crystal  space group  system  theory  remark  result  experiment
Li2Cr3VO8  C2/m  -  PBE+U  -  largest local spin magnetic moment μ_spin 2.920 μB  -
CrSBr (chromium thiobromide)  No. 59  -  GGA-PBE  -  largest local spin magnetic moment μ_spin 2.804 μB  ordered moment 3.09 μB (for Cr, at 1.8 K, by neutron diffraction, on a powder)
Bi₂FeAlO₆  No. 146  ε = -1.5% along [0001], all other strain components zero  GGA-PBE  not the ground state  largest local spin magnetic moment μ_spin 4.133 μB  -
Ba₂FeSnO₆  No. 123  uniaxially strained by -1.5% along [001]  GGA-PBE  -  largest local spin magnetic moment μ_spin 3.113 μB  -
HfVO₄  No. 4  -  r²SCAN  -  largest local spin magnetic moment μ_spin 1.015 μB  -
MnCl₂ (manganous chloride)  No. 12  -  optB88-vdW  -  largest local spin magnetic moment μ_spin 4.580 μB  -
H₂NiO₂  No. 164  -  B3LYP  -  largest local spin magnetic moment μ_spin 1.687 μB  ordered moment 2 μB (beta, brucite type, powder, for Ni, neutron diffraction)
Ag2FeCrF7  Imma  -  r²SCAN  -  largest local spin magnetic moment μ_spin 3.750 μB  -
Cs₂LiCoF₆  No. 166  +2% isotropic strain within the (0001) plane  GGA-PBE  -  largest local spin magnetic moment μ_spin 3.097 μB  -
Li₂MnVF₇  No. 74  -  PBE+U  -  largest local spin magnetic moment μ_spin 4.670 μB  -
TaVSe₅  No. 107  -  r²SCAN  doubtful  largest local spin magnetic moment μ_spin 1.209 μB  -
K₂Ti₄Mn₂O₁₃  No. 12  -  r²SCAN  -  largest local spin magnetic moment μ_spin 2.830 μB  -
NbTi₃O₈  No. 12  -  r²SCAN  -  largest local spin magnetic moment μ_spin 0.244 μB  -
CsNiP₃O₉  No. 146  -  optB86b-vdW+U  -  largest local spin magnetic moment μ_spin 1.827 μB  -
BaMnO3  P63mc  -  GGA-PBEsol  -  largest local spin magnetic moment μ_spin 2.687 μB  BaMnO3 (hexagonal, P63/mmc): ordered moment 3 μB (for Mn, 1.8 K)
KCdMnF₆  No. 74  -  r²SCAN  -  largest local spin magnetic moment μ_spin 3.750 μB  -
NiZnNBr  No. 160  -  r²SCAN  not the ground state  largest local spin magnetic moment μ_spin 1.477 μB  -
VNbO4  I-4m2  spins ferromagnetic  HSE  -  largest local spin magnetic moment μ_spin 1.852 μB  -
CdCl2-type nickelous chloride  -  -1% isotropic strain within the (0001) plane  LDA (VWN)  -  largest local spin magnetic moment μ_spin 1.410 μB  unstrained NiCl2 (R-3m): ordered moment 2.11 μB (for Ni)
Mn₄FeGaO₇  No. 194  -  PBE+U  -  largest local spin magnetic moment μ_spin 4.560 μB  -
CaMnO₃ (calcium manganese oxide)  No. 62  ferromagnetic  LDA  -  largest local spin magnetic moment μ_spin 2.476 μB  CaMnO3 (perovskite, Pnma): ordered moment 2.7 μB (for Mn, 97% of Mn as Mn4+)
ScBiFe₂O₆  No. 146  ↑↓↑↓ spin stacking of (0001) planes  r2SCAN+rVV10  -  largest local spin magnetic moment μ_spin 3.786 μB  -
CsInVF₅  No. 74  -  r²SCAN  -  largest local spin magnetic moment μ_spin 1.860 μB  -
Ag₂FeO₂F  No. 12  -  PBE+U  -  largest local spin magnetic moment μ_spin 4.260 μB  -
PbMnCl₂I₂  -  2D form, in-plane εxx = εyy = +1.2%  HSE03  -  largest local spin magnetic moment μ_spin 4.554 μB  -
pyrophanite (manganese metatitanate)  No. 148  (0001) in-plane biaxial strain of -4.5%, no out-of-plane cell relaxation  GGA-PBEsol  -  largest local spin magnetic moment μ_spin 4.019 μB; energy difference ΔE with respect to the unstrained lattice 65.16 meV per atom; direction-averaged in-plane stress σip (positive for tension) -23.46 GPa  unstrained MnTiO3 (trigonal, R-3): ordered moment 4.55 μB (for Mn, 4.2 K)
Ba₂HfRuO₆  No. 123  -  HSE03  not the ground state; doubtful: the k-mesh, or the interpolation on it, may be too coarse  largest local spin magnetic moment μ_spin 1.551 μB  -
Re₂Mn₄O₉  No. 165  -  r²SCAN  -  largest local spin magnetic moment μ_spin 4.450 μB  -
BaAgV2F11  I4/m  -  r²SCAN  -  largest local spin magnetic moment μ_spin 1.060 μB  -
Fe₃Nb₃Si₅Ge  No. 71  -  GGA-PBE  -  largest local spin magnetic moment μ_spin 0.000 μB  -
KCoP₂O₇  No. 2  -  r²SCAN  -  largest local spin magnetic moment μ_spin 3.060 μB  -
CaRuO₂S  No. 123  -  GGA-PBEsol  doubtful  largest local spin magnetic moment μ_spin 0.357 μB  -